Computed values

Crystal & Symmetry & System & Theory & Remark & Result & experimental value \\
\hline
RbTl$_{2}$Bi & Fm$\bar{3}$m, No. 225 & +1.6% biaxial strain in the (001) plane & TPSS & - & density of electronic states g(E) within roughly 0.2 eV on either side of the Fermi level 0.173 states/eV per atom; mean Fermi speed 5.564 10⁵ m/s & - \\
Li2TaNbO6 & R-3 & +1.2% biaxial strain in the (0001) plane & DFT (PBE) & - & volume 11.0 Å³ per atom & - \\
CsAuSe & Cmcm, No. 63 & +2.4% uniaxial strain along [100] & r2SCAN+D3(BJ) & - & volume 36.3 Å³ per atom & unstrained CsAuSe (Cmcm): volume 35.34 Å³/atom (diffraction) \\
Ga$_{5}$AlN$_{6}$ & Cm, No. 8 & +1.6% biaxial strain in the (001) plane & PET-OMAD-S (machine-learned potential) & - & volume 11.4 Å³ per atom & - \\
HfZrRe2Si2 & P-62m & - & revTPSS & doubtful: it includes the strain energy of another functional's geometry & heat of formation -0.85 eV/atom & - \\
B1 gallium arsenide & - & - & GFN1-xTB (tight binding) & - & volume 19.7 Å³ per atom & GaAs (F-43m): volume 22.59 Å³/atom (diffraction) \\
HfNbCN & R3m, No. 160 & +4.5% biaxial strain in the (0001) plane, other dimensions held & PET-MAD-S 1.6 (machine-learned potential) & - & total energy per atom referenced to zero strain 74.61 meV atom⁻¹; mean biaxial stress (tension positive) 21.31 GPa & - \\
Mg2ZnO3 & P-3m1 & -1.5% uniaxial strain along [0001] & PBEsol+D3(BJ) & - & calculated smallest direct gap 3.417 eV & - \\
TaCrTiC & P$\bar{3}$m1, No. 164 & at 15 GPa & DFT (PBEsol) & - & calculated E$_{g}$ 0.00 eV & - \\
WPBr & P$\bar{6}$m2, No. 187 & - & DFT (LDA) & doubtful: it includes the strain energy of another functional's geometry & heat of formation -0.01 eV/atom & - \\
NaLaMn2O6 & P4/mmm & -1.6% uniaxial strain along [110] & DFT (PBEsol) & not the ground state & total magnetic moment per atom 0.60 μB per atom & - \\
Sr$_{2}$ZrSnO$_{6}$ & P4/mmm, No. 123 & - & SevenNet-l3i5 (machine-learned potential) & - & volume 14.4 Å³ per atom & - \\
ordered Sn$_{0.5}$Ge$_{0.25}$Si$_{0.25}$ & P3m1, No. 156 & - & GFN1-xTB (tight binding) & without LO-TO splitting & maximum zone-center phonon frequency (no LO-TO splitting) 354 cm⁻¹ & - \\
BiInSe$_{3}$ & - & 2D form, +0.8% biaxial strain in its plane & DFT (PBE) & doubtful & ionization potential (IP) 6.13 eV & - \\
ordered KCl$_{0.75}$Br$_{0.25}$ & R$\bar{3}$m, No. 166 & +3% biaxial strain in the (0001) plane, other dimensions held & RPBE+D3 & - & orientationally averaged effective hole mass (harmonic average) 2.598 m_0 & - \\
Cr$_{3}$CN$_{2}$ & P$\bar{3}$m1, No. 164 & - & MACE-MPA-0 (machine-learned potential) & - & volume 8.3 Å³ per atom & - \\
ZrSnSe4 & - & sheet, +1.5% biaxial strain in its plane & DFT (PBEsol) & - & total energy per atom referenced to zero strain 4.268 meV atom⁻¹; average in-plane stress (tensile positive) 1.046 N/m & - \\
Ca$_{2}$MnNbO$_{6}$ & P4/mmm, No. 123 & - & DFT (r2SCAN) & doubtful: it includes the strain energy of another functional's geometry & heat of formation -2.94 eV/atom & - \\
KNa$_{3}$GdPb$_{6}$ & P6$_{3}$/mmc, No. 194 & - & PBE+U & - & total magnetic moment per atom 0.68 μB per atom & - \\
YScAlN$_{3}$ & Pm, No. 6 & - & DFT (PBE) & - & volume 11.8 Å³ per atom & - \\
Ag3Zn3Ge2 & Pmm2 & +0.8% biaxial strain in the (001) plane & DFT (PBE) & - & volume 17.3 Å³ per atom & - \\
Mg$_{2}$GeSiN$_{4}$ & P2$_{1}$, No. 4 & - & DFT (PBEsol) & - & calculated E$_{g}$ 3.42 eV & - \\
MnSbSe$_{2}$I & C2/m, No. 12 & spins alternating (001) planes & DFT (LDA) & - & maximum atom-resolved spin moment 4.302 Bohr magnetons; energy referenced to the solution from a ferromagnetic initial guess -72.27 meV per Mn atom & - \\
RbNiSnO$_{4}$ & Pnma, No. 62 & - & DFT (r2SCAN) & - & maximum atom-resolved spin moment 1.900 Bohr magnetons & - \\